Simulation summary

rhombohedral Pb2SnCd2Se5 (R3m); LDA; average volume per atom: 24.7 Å^3/atom
hexagonal Mg2Ni (P6222), at a pressure of 20 GPa; PBE; average volume per atom: 14.0 Å^3/atom
wurtzite InSb (P63mc), +2.4% biaxial strain in the (11-20) plane; rSCAN; average volume per atom: 36.5 Å^3/atom; vs measured: unstrained InSb (F-43m): volume = 34.12 Å³/atom (diffraction)
rhombohedral Mg2Zn5O7 (R3m), (10-10) biaxial strain, ε = -0.5%; r2SCAN; average volume per atom: 11.8 Å^3/atom
orthorhombic Ag2CoCrF7 (Imma); PBE+U; average volume per atom: 14.0 Å^3/atom
In2O3 (Pbca), +3% biaxial strain in the (001) plane; PBE; average volume per atom: 13.5 Å^3/atom; vs measured: unstrained In2O3 (R-3c): volume = 12.61 Å³/atom (diffraction)
orthorhombic La3NbO7 (Cmcm), (001) biaxial strain, ε = -1.2%; PBEsol; average volume per atom: 14.4 Å^3/atom; vs measured: unstrained La3NbO7 (Cmcm): volume = 15.01 Å³/atom (diffraction)
trigonal Hg2SSe (P3m1); PBEsol; average volume per atom: 27.2 Å^3/atom
cubic cesium hexabromostannate(IV) (Fm-3m); rVV10; average volume per atom: 35.1 Å^3/atom
rocksalt carborundum (Fm-3m); r2SCAN; average volume per atom: 8.2 Å^3/atom; vs measured: SiC (R3m): volume = 10.33 Å³/atom (diffraction)
wurtzite CdTe (P63mc), at 2 GPa; Stillinger-Weber (force field); average volume per atom: 32.3 Å^3/atom; vs measured: CdTe (F-43m) at ambient pressure: volume = 34.01 Å³/atom (diffraction)
trigonal WMoTa2S8 (P3m1), (0001) biaxial strain, ε = -0.5%; PBE+D3(BJ); average volume per atom: 17.9 Å^3/atom